Experiment gives unstrained ZrO2 (Pca21) a volume of 11.28 Å³/atom (diffraction). Calculations on polar orthorhombic zirconium dioxide (-1% biaxial strain in the (001) plane) with DFT-PBEsol yield a volume per atom of 11.1 Å³/atom.

Calculations on AgIn (Pm) with DFT (LDA) yield a DOS near EF (about ±0.2 eV) of 0.306 states/eV per atom.

Calculations on Ta₃N₅ (tantalum(V) nitride) (Cmcm) (+0.8% biaxial strain in the (001) plane) with DFT-PBE yield a calculated band gap Eg of 1.26 eV.

With r2SCAN+D3(BJ), we obtain for ScAlN2 (C2) a calculated band gap Eg of 1.37 eV.

Calculations on HfSSe (P3m1) (-4.5% uniaxial strain along [0001], other dimensions held) with rev-vdW-DF2 yield an elastic strain energy of 8.431 meV per atom and a uniaxial stress (+ tensile, − compressive) of -2.913 GPa.

Calculations on W4S5Se3 (P3m1) (-1% biaxial strain in the (0001) plane) with PET-MAD-S 1.6+D3(BJ) (machine-learned potential) yield a volume per atom of 18.6 Å³/atom.

With r2SCAN+rVV10, we obtain for AlCr₂O₆V (R3) (remark: not the ground state) a magnetization M of 0.80 Bohr magnetons per atom.

Calculations on O₆Pb₂SeTe (Pm) (-1% uniaxial strain along [010]) with DFT-PBEsol yield a lattice parameter a of 4.439 angstrom, a lattice constant b of 5.616 angstrom, a lattice constant c of 6.694 angstrom, a mass density of 7.386 g/cm^3, an avg. NN distance rNN of 1.943 angstrom and a minimum distance from O to its nearest neighbors of 1.704 angstrom.

Calculations on Pb3Ge2Si (P3m1) (at 0.5 GPa) with PBE+D3(BJ) yield a calculated band gap Eg of 0.00 eV.

With PW91, we obtain for MoPt (P-3m1) a calculated band gap Eg of 0.00 eV.

Calculations on CCrNTa (P3m1) with SevenNet-0 (machine-learned potential) (remark: without LO-TO splitting) yield a top zone-centre optical mode of 499 cm^-1.

With PET-OMAD-S (machine-learned potential), we obtain for Al₄As₃In₃Sb₄ (R3m) an arithmetic mean of the Voigt and Reuss shear moduli of 25.02 GPa, an E_Hill of 64.52 GPa, a C11 of 88.80 GPa, a C12 of 33.18 GPa, a C13 of 29.24 GPa and a C33 of 99.22 GPa.

Calculations on CGe₃ (P-6m2) with GFN1-xTB (tight binding) yield a volume per atom of 18.9 Å³/atom.

Experiment gives V2N (P-31m) a density of 5.99 g/cm³ (specific gravity). Calculations on V2N (R-3m) with DFT-r2SCAN yield a mass density of 6.096 g/cm^3, an avg. NN distance rNN of 1.992 angstrom, a lattice parameter a of 2.838 angstrom, a lattice constant c of 13.58 angstrom and a mean bond length between the V site and its 3 nearest neighbours of 1.992 angstrom.

Measurements on Te (P3121) find a volume of 34.00 Å³/atom (diffraction). With TPSS, we obtain for trigonal Te (P3121) a volume per atom of 34.7 Å³/atom.

With rSCAN, we obtain for a 2D sheet of Bi₃SbTe₆ (remark: doubtful: it includes the strain energy of another functional's geometry) an E_f of -0.21 eV/atom.

Calculations on GaSbTi (Fdd2) with DFT-PBEsol yield a lattice parameter a of 5.256 angstrom, a lattice constant b of 9.204 angstrom, a lattice constant c of 8.901 angstrom, a mass density of 7.385 g/cm^3, an avg. NN distance rNN of 2.732 angstrom and a minimum distance from Ti to its nearest neighbors of 2.721 angstrom.

With DFT-r2SCAN, we obtain for HfNZr (Cmmm) (-1% uniaxial strain along [010]) a lattice parameter a of 7.545 angstrom, a lattice constant b of 7.590 angstrom, a lattice constant c of 3.283 angstrom, a mass density of 10.03 g/cm^3, an avg. NN distance rNN of 2.239 angstrom and a minimum distance from N to its nearest neighbors of 2.231 angstrom.

With DFT-PBEsol, we obtain for ScTaO₄ (scandium tantalate) (P-4m2) an E_f of -3.13 eV/atom.

Calculations on Cu₂ZnSnSe₄ (CZTSe) (I-42m) (+4.5% biaxial strain in the (001) plane, other dimensions held) with DFT-PBE yield an avg. NN distance rNN of 2.540 angstrom, a minimum distance from Zn to its nearest neighbors of 2.592 angstrom and a maximum distance from Zn to its first-shell neighbors of 2.592 angstrom.

Calculations on rock-salt tantalum monocarbide (Fm-3m) with DFT-PBEsol yield a DOS near EF (about ±0.2 eV) of 0.310 states/eV per atom and a ⟨vF⟩ of 9.728 10⁵ m/s.

With DFT-PBE, we obtain for B₃Mo₃Ni (Cmcm) a magnetization M of 0.00 Bohr magnetons per atom.

With r2SCAN+rVV10, we obtain for BiSbSe₃ (R3m) (-1.5% uniaxial strain along [11-20]) (remark: doubtful: the gap is so narrow that the bands may be crossed or inverted) a calculated band gap Eg of 0.13 eV.

Calculations on Al₂In₂OS₅ (C2) (-2% uniaxial strain along [100]) with DFT-PBE yield a me* of 0.15 m0.